First-principles data

Calculations on tetragonal BaAu2Sn2 [I4/mmm] (cell parameters taken from BaAu2Ga2) with PBEsol (remark: without LO-TO splitting) yield a top optical phonon of 191 cm⁻¹.
With PBEsol, we obtain for monoclinic AuPdIn [C2/m] (remark: without LO-TO splitting) a top optical phonon of 166 cm⁻¹.
Calculations on tetragonal PbSe2 [I4/mcm] (-1.5% [100] uniaxial strain) with PET-OMAD-S (machine-learned potential) (remark: without LO-TO splitting) yield a top optical phonon of 251 cm⁻¹.
Calculations on rhombohedral Cs4BeAs2 [R-3m] (cell parameters taken from Cs4BeP2) with HSE06 (remark: without LO-TO splitting) yield a top optical phonon of 805 cm⁻¹.
With PBEsol+D3(BJ)+SOC, we obtain for BaMgPH [P63mc] (-1% biaxial strain in the (0001) plane) (remark: without LO-TO splitting) a top optical phonon of 1170 cm⁻¹.
With PBEsol, we obtain for chalcopyrite ZnGeAs2 [I-42d] (+3.6% biaxial strain in the (110) plane, other dimensions held) (remark: without LO-TO splitting) a top optical phonon of 250 cm⁻¹. In experiments on unstrained ZnGeAs2 (I-42d), the highest zone-centre phonon is 276 cm⁻¹ (room-temperature micro-Raman).
With r2SCAN, we obtain for tetragonal Ba2LaNbO6 [I4/m] (-0.8% [100] uniaxial strain) (remark: without LO-TO splitting) a top optical phonon of 769 cm⁻¹.
With PBEsol, we obtain for TaAsO5 [P4/nmm] (-3.6% uniaxial strain along [110]) (remark: without LO-TO splitting) a top optical phonon of 1005 cm⁻¹.
With r2SCAN, we obtain for rhombohedral GeSiC2 [R3m] (under 20 GPa) (remark: without LO-TO splitting) a top optical phonon of 1002 cm⁻¹.
Calculations on ZnV2N4 [Fd-3m] (on the lattice of ZnTa2N4) with MACE-MPA-0 (machine-learned potential) (remark: without LO-TO splitting) yield a top optical phonon of 544 cm⁻¹.
With PBEsol, we obtain for orthorhombic Nb3CN2 [Amm2] (remark: without LO-TO splitting) a top optical phonon of 725 cm⁻¹.
With PET-OMat-S (machine-learned potential), we obtain for Zr2InN [P63/mmc] (-0.75% biaxial strain in the (0001) plane) (remark: without LO-TO splitting) a top optical phonon of 507 cm⁻¹.
With PBEsol, we obtain for rhombohedral RbIO3 [R3m] (remark: without LO-TO splitting) a top optical phonon of 706 cm⁻¹.
With PBEsol, we obtain for PbGe [Imm2] (remark: without LO-TO splitting) a top optical phonon of 234 cm⁻¹.
Calculations on delafossite PdCoO2 [R-3m] with MACE-MPA-0 (machine-learned potential) (remark: without LO-TO splitting) yield a top optical phonon of 525 cm⁻¹. In experiments on it, the highest zone-centre phonon is 730 cm⁻¹ (delafossite, single crystal).
With PBEsol, we obtain for Al3B2As4Sb [R3m] (remark: without LO-TO splitting) a top optical phonon of 634 cm⁻¹.
Calculations on MnFe2Ga [Fm-3m] with HSE06 (remark: not the ground state; doubtful; without LO-TO splitting) yield a top optical phonon of 189 cm⁻¹.
With LDA, we obtain for cubic AgPdAl2 [Fm-3m] (remark: without LO-TO splitting) a top optical phonon of 274 cm⁻¹.
Calculations on tetragonal BaLa2Ga3 [P4/mmm] with MACE-MPA-0 (machine-learned potential) (remark: without LO-TO splitting) yield a top optical phonon of 117 cm⁻¹.
With PBEsol, we obtain for tetragonal Ba2Cr2OSe2F2 [I4/mmm] (remark: not the ground state; without LO-TO splitting) a top optical phonon of 397 cm⁻¹.
Calculations on hexagonal Zr3AgAl3Si2 [P-62m] with PBEsol (remark: without LO-TO splitting) yield a top optical phonon of 357 cm⁻¹.
With CHGNet 0.3.0 (machine-learned potential), we obtain for full-Heusler MnCo2Al (ε_biax = +2.4% in the (111) plane, all other strains zero) (remark: without LO-TO splitting) a top optical phonon of 284 cm⁻¹.
With PET-OMat-S (machine-learned potential), we obtain for trigonal WSiGe [P3_212] (remark: without LO-TO splitting) a top optical phonon of 348 cm⁻¹.
Calculations on trigonal KPdO6Br [P312] with r2SCAN+D3(BJ)-ATM (remark: without LO-TO splitting) yield a top optical phonon of 672 cm⁻¹.